{"formula": "PdSe2 (palladium diselenide)", "sg": "Pa-3", "xc": "rVV10", "density of states within about 0.4 eV of the Fermi level [states/eV per atom]": 0.589}
{"formula": "TiNbGe2", "sg": "Cmmm", "case": "tantalum on the titanium site (Ta_{Ti}), 25% Ta", "xc": "r2SCAN", "lattice constant a [Å]": 3.631, "lattice constant b [Å]": 4.775, "lattice constant c [Å]": 7.612, "mean distance from the doped site to its 4 nearest neighbours [Å]": 2.629, "change in volume per atom [%]": 0.559}
{"formula": "In2SeS", "sg": "R3m", "case": "sheet, 2 layers", "xc": "PBEsol+D3(BJ)", "calculated band gap [eV]": 1.1}
{"formula": "NbRu2Al", "sg": "P4/mmm", "xc": "PBEsol", "remark": "doubtful: it includes the strain energy of another functional's geometry", "formation energy [eV per atom]": -0.6}
{"formula": "ZnSnN2 (zinc tin nitride)", "sg": "R3m", "xc": "PBE", "formation energy [eV per atom]": 0.2}
{"formula": "TiMoSe4", "sg": "P-6m2", "case": "neutral titanium vacancy (V_{Ti}), 24-atom cell, from the pure elements", "xc": "LDA", "formation energy [eV]": 4.8}
{"formula": "pyrite-type silicon diphosphide(001) surface", "sg": "Pa-3", "case": "8.5 Å film", "xc": "PBEsol", "mean distance to the nearest neighbour [Å]": 2.211, "distance between the film's outermost nuclei [Å]": 7.264, "shortest distance between two atoms [Å]": 2.153}
{"formula": "In5N4As(100) surface", "sg": "Imm2", "case": "5.5 Å film", "xc": "r2SCAN", "electron affinity [eV]": 4.5}
{"formula": "hexagonal-diamond germanium(10-10) surface", "sg": "P6_3/mmc", "case": "6.9 Å film, hydrogen-capped", "xc": "PBEsol", "surface energy relative to the bulk and H2 molecules [J/m²]": 0.324}
{"formula": "ordered W0.5Mo0.5S2", "sg": "C2/m", "case": "2D sheet, 3 layers", "measured": "bulk W0.5Mo0.5S2 (alloy, P63/mmc): smallest direct gap 1.92 eV (80 K, reflectance)", "xc": "PBE", "calculated smallest direct gap [eV]": 1.585}
{"formula": "SiS2 (silicon disulfide)", "case": "(110)-oriented film, about 10 Å thick", "xc": "HSE06@PBE", "ionization potential [eV]": 7.5}
{"formula": "rock-salt rubidium hydride(110) surface", "case": "8.4 Å film", "xc": "PBE+D3(BJ)", "ionization potential [eV]": 3.2}
{"formula": "SnPtSe4", "sg": "P2/m", "xc": "r2SCAN+rVV10", "lattice constant a [Å]": 5.788, "lattice constant b [Å]": 3.785, "lattice constant c [Å]": 6.526, "density [g/cm³]": 7.314, "mean distance to the nearest neighbour [Å]": 2.555, "β of the conventional cell [°]": 91.20}
{"formula": "FeB-type MnB", "sg": "Pnma", "case": "(001) surface, 8.2 Å film", "xc": "r2SCAN", "density of states within about 0.2 eV of the Fermi level [states/eV per atom]": 0.473, "spin polarisation near the Fermi level [%]": -18.42, "largest spin moment on one atom [μB]": 3.291}
{"formula": "Ge2N2O", "sg": "Cmc21", "case": "(010) surface, 8.7 Å film", "xc": "HSE06@PBE", "calculated band gap [eV]": 3.0}
{"formula": "NiO8ICl", "sg": "R3", "case": "2D sheet, 2 layers", "xc": "rVV10", "remark": "doubtful", "electron affinity [eV]": 7.5}
{"formula": "Al4CO4 (aluminum tetraoxycarbide)", "sg": "Cmc2_1", "xc": "PBE0@PBE", "calculated widest gap near the Fermi level [eV]": 5.830, "calculated gap between filled and empty levels [eV]": 5.830}
{"formula": "ZnAlCrS4", "sg": "Imma", "xc": "PBE", "net magnetic moment [μB per atom]": 0.4}
{"formula": "In3GaTe2Se2", "sg": "P3m1", "case": "neutral In-on-Te antisite (next to 3 In), 32-atom cell", "xc": "PBE+D3(BJ)", "calculated gap between filled and empty levels [eV]": 0.000}
{"formula": "MoSeS (molybdenum sulfide selenide)", "sg": "Pm", "case": "2D sheet, 2 layers", "xc": "PBE+D3(BJ)", "cleavage energy [J/m²]": 0.6}
{"formula": "Sc4YN5", "sg": "C2/m", "xc": "r2SCAN", "lattice constant a [Å]": 10.75, "lattice constant b [Å]": 3.240, "lattice constant c [Å]": 7.952, "density [g/cm³]": 4.666, "mean distance to the nearest neighbour [Å]": 2.229, "β of the conventional cell [°]": 119.5}
{"formula": "A-type yttrium oxide(0001) surface", "case": "11.8 Å film", "measured": "Y2O3 (Ia-3): electron affinity 1.84 eV", "xc": "HSE06@PBE", "electron affinity [eV]": 1.8}
{"formula": "ordered Cd0.8Zn0.2Te", "sg": "Imm2", "measured": "Cd0.8Zn0.2Te (alloy, F-43m): optical gap 1.57 eV (300 K, transmission cut-on energy, optical transmission)", "xc": "PBE0@PBE", "calculated smallest direct gap [eV]": 1.957}
{"formula": "delafossite PdCoO2(11-20) surface", "sg": "R-3m", "case": "8.6 Å film", "xc": "PBEsol", "remark": "doubtful: it includes the strain energy of another functional's geometry", "surface energy [J/m²]": 1.8}